## C11b Cr2Al in I4/mmm, No. 139, Ni substitutional on Al, 20% Ni doping
r2SCAN+rVV10 results
average DOS within approximately ±0.4 eV of the Fermi level: 0.799 states/eV per atom

## tetragonal Rb2ZrCl4Br2 in I4/m, No. 87, In substitutional on Zr, 1 in every 4 substituted
DFT-HSE06 results
theoretical maximum gap around the Fermi energy: 4.078 eV
maximum site-projected spin moment: 0.144 Bohr magnetons
measured: undoped Rb2ZrCl4Br2 (alloy, Fm-3m): optical gap = 3.78 eV (optical band gap)

## tetragonal Ba2IrAgC in P4/mmm, No. 123, neutral Ba monovacancy, supercell of 30 atoms
DFT-PBEsol results
average DOS within approximately ±0.4 eV of the Fermi level: 0.390 states/eV per atom

## monoclinic VPt4Pd2 in C2/m, No. 12, neutral vanadium-on-Pt antisite defect (next to 3 Pd, 8 Pt and 1 V), supercell of 28 atoms
r2SCAN+SOC results
average DOS within approximately ±0.4 eV of the Fermi level: 0.915 states/eV per atom

## NbAu4 in I4/mmm, (001) surface, 10.2 Å film
HSEsol results
average DOS within approximately ±0.2 eV of the Fermi level: 0.330 states/eV per atom

## (11-20) hexagonal TiZnGa surface in P-6m2, No. 187, t_film = 16.7 Å
PET-OMat-S (machine-learned potential) results
surface energy σ: 1.3 J m-2

## (010) monoclinic Ag3Zn3Al2 surface in C2/m, No. 12, t_film = 9.1 Å
DFT-PBEsol results
surface energy σ: 0.9 J m-2

## NaCdSbS3 in C2/c, (110) surface, 8.5 Å film
DFT-HSE06 results
theoretical minimum vertical band gap: 1.272 eV

## rhombohedral Ge11Si in R3, No. 146, neutral Si self-interstitial, Si-rich environment, 48 atoms per supercell
DFT-r2SCAN results
formation energy: 4.1 eV

## Y8Sb3PTe4 in R-3m, Pb substituting for Sb, 1 in 6
BEEF-vdW results
average DOS within approximately ±0.4 eV of the Fermi level: 0.399 states/eV per atom

## InAl6P4As3 in R3m, neutral In-on-Al antisite (site 3 of 6), 42-atom cell
DFT-HSE06 results
mean radial displacement of the defect's first coordination shell (positive outward): 0.136 Å
maximum displacement of a host atom from its unrelaxed position: 0.150 Å

## Cu4Mg2TiSnS2Te6 in Cm
B1WC results
remark: doubtful: it includes the strain energy of another functional's geometry
Cu2MgSnSTe3–Cu2MgTiSTe3 mixing energy (Cm endmembers as reference): 1.786 meV atom⁻¹

## rhombohedral Hf6TiN7 in R-3, No. 148, neutral H interstitial, supercell of 28 atoms
DFT (LDA) results
average DOS within approximately ±0.4 eV of the Fermi level: 0.323 states/eV per atom

## rhombohedral InGa3BP5 in R3m, No. 160
DFT-PBEsol results
bulk modulus B: 87 GPa

## (010) orthorhombic manganese tetraboride surface in Pnnm, No. 58, t_film = 8.0 Å
DFT-r2SCAN results
remark: doubtful
work function: 5.8 eV

## (001) orthorhombic LaZr2Sn surface in Cmcm, No. 63, t_film = 8.8 Å
DFT-PBEsol results
work function: 3.4 eV